| formula | system | functional | volume [Å³ per atom] | experimental value |
|---|---|---|---|---|
| zincblende zinc monoselenide | +1% uniaxial strain along [111] | MACE-MPA-0 (machine-learned potential) | 23.9 | unstrained ZnSe (F-43m): volume 22.55 Å³/atom (diffraction) |